Calculations on rhombohedral ordered Hg0.5Zn0.5Te [R3m, no. 160] with r²SCAN yield a cell volume per atom of 31.9 A^3/atom. With GGA-PBEsol, we obtain for rhombohedral PbSnSSe [R3m, no. 160] (+0.8% strain applied along the [1-100] axis) a cell volume per atom of 26.1 A^3/atom. With optB88-vdW, we obtain for LuScCCl2 [P2/m] a cell volume per atom of 19.0 A^3/atom. Calculations on rhombohedral Ge2MnSe4 [R-3m, no. 166] (pressure: 3 GPa) with r2SCAN+rVV10 yield a cell volume per atom of 20.6 A^3/atom. With PET-OMAD-S (machine-learned potential), we obtain for orthorhombic ordered TiSi0.5Ge0.5 [Pmmm, no. 47] a cell volume per atom of 14.8 A^3/atom. Calculations on trigonal Ga3N2As [P3m1, no. 156] (biaxially strained by -1% in the (10-10) plane) with r2SCAN+rVV10+SOC yield a cell volume per atom of 14.3 A^3/atom. With PET-MAD-S 1.6 (machine-learned potential), we obtain for orthorhombic GaBAsSb [Pmm2, no. 25] (pressure: 3 GPa) a cell volume per atom of 19.7 A^3/atom. With DFT-LDA, we obtain for tetragonal V8Pd [I4/mmm, no. 139] (pressure: 4.5 GPa) a cell volume per atom of 12.5 A^3/atom. Calculations on Y2SH4 [R-3m] with r2SCAN+SOC yield a cell volume per atom of 11.9 A^3/atom. Calculations on tetragonal In4As2PSb [I-4, no. 82] (biaxially strained by +2% in the (001) plane) with sX-LDA yield a cell volume per atom of 28.8 A^3/atom. Calculations on CdSe [Fm-3m] with SevenNet-0 (machine-learned potential) yield a cell volume per atom of 23.8 A^3/atom. Experimentally, CdSe (P63mc) has a volume of 28.05 Å³/atom (diffraction). With GGA-PBEsol, we obtain for tetragonal SrN2 [I4/mmm, no. 139] a cell volume per atom of 14.7 A^3/atom. With GGA-PBEsol, we obtain for CuInTe2 [I-42d] (-1.5% biaxial strain in the (110) plane) a cell volume per atom of 29.0 A^3/atom. In the lab, unstrained CuInTe2 (I-42d) shows a volume of 29.33 Å³/atom (diffraction). With vdW-DF3-opt1, we obtain for hexagonal CsMgI3 [P63/mmc, no. 194] a cell volume per atom of 39.1 A^3/atom. With MACE-MPA-0 (machine-learned potential), we obtain for monoclinic MgGa2Se2Te2 [C2, no. 5] a cell volume per atom of 29.9 A^3/atom. Calculations on trigonal ZrPt2S2Te4 [P3m1, no. 156] with rVV10 yield a cell volume per atom of 25.2 A^3/atom.